Q: What does PET-OMat-S (machine-learned potential) give for BiFeO3 (bismuth ferrite) [R3m]?
A: The energy relative to the R3c structure is 36.21 meV/atom.

Task: estimate the GGA-PBEsol result for Sn2WSiO8 [R3m].
Answer: electron effective mass 0.66 m_e

Q: What does GGA-PBEsol give for marcasite-type ruthenium diphosphide [Pnnm]?
A: The bulk modulus is 208 GPa.

Task: estimate the PET-MAD-S 1.6 (machine-learned potential) result for PbTiO3 (lead titanate) [Pm-3m] (using the BaTiO3 cell parameters).
Answer: longitudinal speed of sound in a polycrystal 5.786 km/s, transverse speed of sound in a polycrystal 3.246 km/s and elastic Debye temperature 460.6 K
Experiment gives unstrained PbTiO3 (P4mm) a Debye temperature of 337 K (polycrystal, calorimetric, specific heat).

Task: estimate the GGA-PBEsol result for V2Se5 [P2/m] (at p = 3 GPa).
Answer: density of states within about 0.2 eV of the Fermi level 0.644 states/eV per atom, spin polarisation near the Fermi level 12.08 %, largest spin moment on one atom 0.728 μB and enthalpy relative to the I4/mmm structure -336.3 meV/atom

Task: estimate the GGA-PBEsol result for CrMoB8 [C2/m] ((010)-plane biaxial strain: +2%).
Answer: volume 8.1 Å³/atom

Task: estimate the MACE-MPA-0 (machine-learned potential) result for CoPtSi4 [I41/amd].
Answer: bulk modulus 156 GPa

Task: estimate the MACE-MPA-0 (machine-learned potential) result for In2Al3N2As3 [R3m] (remark: without LO-TO splitting).
Answer: highest zone-center phonon 671 cm-1

Task: estimate the PET-OMat-S (machine-learned potential) result for HfZr2TiN4 [Pmm2] (remark: without LO-TO splitting).
Answer: highest zone-center phonon 652 cm-1

Q: What does r²SCAN give for BaCaSn2O6 [I-42m] (remark: doubtful)?
A: The hole mass (harmonic mean over directions) is 1.593 m_e.

Task: estimate the rev-vdW-DF2 result for PbSnO3 [P4mm].
Answer: electron effective mass 0.26 m_e

Q: What does PBE+D3(BJ) give for NbVS3Te [P3m1]?
A: The density of states within about 0.2 eV of the Fermi level is 0.585 states/eV per atom, the spin polarisation near the Fermi level is 3.99 % and the largest spin moment on one atom is 0.691 μB.